Computed values

DFT (r2SCAN) predicts that SiB4CO6 in P63mc, #186 has a D_calc of 3.35 g cm⁻³, a ΔE vs. competing phases of 43 meV atom⁻¹ and an atomisation energy per atom of 6.65 eV atom⁻¹.
r2SCAN+U predicts that LiCoF4 in P21/c has a D_calc of 3.87 g cm⁻³ and a ΔE vs. competing phases of 42 meV atom⁻¹.
r2SCAN+rVV10 gives HgAgSCl in Pbam, #55 a D_calc of 6.49 g cm⁻³, a ΔE vs. competing phases of -18 meV atom⁻¹ and an atomisation energy per atom of 2.56 eV atom⁻¹.
r2SCAN+U gives AlFeSr2O5 in Ima2, #46 a D_calc of 4.76 g cm⁻³ and a ΔE vs. competing phases of 1 meV atom⁻¹.
r2SCAN+rVV10 gives vacancy-ordered double perovskite cesium hexachlorostannate(IV) a computed energy gap of 3.1 eV. In experiments on it, the optical gap is 4.53 eV (powder, diffuse reflectance).
hybrid DFT (HSE06) predicts that PtLaSb in P63mc, #186 has a net spin moment of 0.0 μB/atom.
DFT (PBE) predicts that cadmium(II) sulfide in P63/mmc, #194 has an E_f of -0.5 eV atom⁻¹. In the lab, CdS (hexagonal, P63mc) shows a formation enthalpy of -0.839 eV/atom.
hybrid DFT (HSE06) predicts that TiCa4N4 in P-1, #2 has a computed smallest direct gap of 2.62 eV.